First-principles data

PET-OMat-S (machine-learned potential) run on InGaO3 (R32) finished: average volume per atom = 11.6 Å³ per atom; vs measured: InGaO3 (P63/mmc): volume 11.42 Å³/atom (diffraction)
PBEsol run on WS3 (P6/mmm), at 8 GPa finished: average volume per atom = 24.9 Å³ per atom
PBEsol run on PdNi3 (Cmmm), -2.4% biaxial strain in the (100) plane finished: average volume per atom = 11.3 Å³ per atom
MACE-MPA-0+D3(BJ) (machine-learned potential) run on beta-Ga2O3 (C2/m), +1.2% biaxial strain in the (001) plane finished: average volume per atom = 10.9 Å³ per atom; vs measured: unstrained Ga2O3 (C2/m): volume 10.44 Å³/atom (273 K, diffraction)
MACE-MPA-0+D3(BJ) (machine-learned potential) run on In8TeS3Se4 (P3m1) finished: average volume per atom = 29.7 Å³ per atom
rigid-ion Morse (force field) run on GeSi2O6 (C222), +1% uniaxial strain along [100] finished: average volume per atom = 14.9 Å³ per atom
PET-OMat-S (machine-learned potential) run on Cd4SeTe3 (Cm), +1.2% biaxial strain in the (100) plane finished: average volume per atom = 35.2 Å³ per atom
Tersoff (force field) run on hexagonal-diamond Ge, -0.8% biaxial strain in the (10-10) plane finished: average volume per atom = 22.3 Å³ per atom; vs measured: unstrained Ge (Fd-3m): volume 22.63 Å³/atom (298 K, diffraction)
PBE run on IrPtSi2 (P21/m) finished: average volume per atom = 14.9 Å³ per atom
GFN1-xTB (tight binding) run on Nb2Mo2S3Se5 (P3m1) finished: average volume per atom = 17.9 Å³ per atom
PBEsol run on Li2VSe2 (P-4m2), P-4m2 order with 67% unlike pairs finished: average volume per atom = 20.5 Å³ per atom
r2SCAN run on LiCdPtSn (F-43m) finished: average volume per atom = 17.6 Å³ per atom
CHGNet 0.3.0+D3(BJ) (machine-learned potential) run on Al2TeSe (R3m) finished: average volume per atom = 25.8 Å³ per atom
LDA run on Hf4SO7 (P1), -1% uniaxial strain along [010] finished: average volume per atom = 11.5 Å³ per atom
PBEsol run on PtSi2C2Sn (Imm2) finished: average volume per atom = 14.2 Å³ per atom
PET-OMat-S (machine-learned potential) run on Ta2Si3C2Ge3 (R3m) finished: average volume per atom = 16.2 Å³ per atom
PBEsol run on CsCuSnN2 (P-4m2) finished: average volume per atom = 19.6 Å³ per atom
PBE run on Ge2Sb2Te5 (Cm), +1% biaxial strain in the (001) plane finished: average volume per atom = 32.7 Å³ per atom
vdW-DF-C09 run on In2MoO6 (P-31m) finished: average volume per atom = 12.0 Å³ per atom
GFN1-xTB (tight binding) run on Co4GeSi3 (R3), +2% uniaxial strain along [11-20] finished: average volume per atom = 11.7 Å³ per atom
GFN1-xTB (tight binding) run on In8P5As3 (Pm) finished: average volume per atom = 27.1 Å³ per atom
r2SCAN run on dhcp Al, +3% biaxial strain in the (0001) plane finished: average volume per atom = 16.4 Å³ per atom; vs measured: unstrained Al (Fm-3m): volume 16.60 Å³/atom (diffraction)
PET-OMat-S (machine-learned potential) run on CuAu-ordered CuInSe2, -1% biaxial strain in the (001) plane finished: average volume per atom = 25.2 Å³ per atom; vs measured: unstrained CuInSe2 (I-42d): volume 24.29 Å³/atom (diffraction)
PBEsol run on Hf6MoGa2 (P-62m) finished: average volume per atom = 19.4 Å³ per atom